First-principles data

pyrite-type SnN2 (0 0 1) surface, 7.6 Å slab / HSE12s / ionisation energy: 4.47 eV
bismuth oxide (P31c) / PBEsol (remark: doubtful) / hole conductivity effective mass (directional harmonic mean): 1.200 m_0
cadmium oxide (I4/m) / optB86b-vdW / calculated maximum gap around the Fermi energy: 0.236 eV / calculated ε(lowest unoccupied) − ε(highest occupied): 0.236 eV [experimental value: CdO (Fm-3m): band gap 0.8 eV]
Zr3NO (R-3), (0001) surface, 15.6 Å film / HISS (remark: doubtful: it includes the strain energy of another functional's geometry) / E_surf: 1.89 J/m²
Co2IrHf2 (1 0 0) surface (P4/mbm), 9.9 Å slab / PBEsol+SOC (remark: doubtful: the run may have ended in a false, metastable or unconverged electronic or spin state) / density of states within about 0.2 eV of the Fermi energy: 1.246 states/eV per atom / maximum local spin moment: 0.001 μ_B
Mo4Ta3 (R-3m) / PBEsol / ΔHf: -0.19 eV per atom
In2Ti2N (R-3m) / r²SCAN / density of states within about 0.2 eV of the Fermi energy: 0.534 states/eV per atom
AlRuCrHf (F-43m) / MACE-MPA-0 (machine-learned potential) / min. optical phonon freq. at Γ (imag. as negative): 165.8 cm-1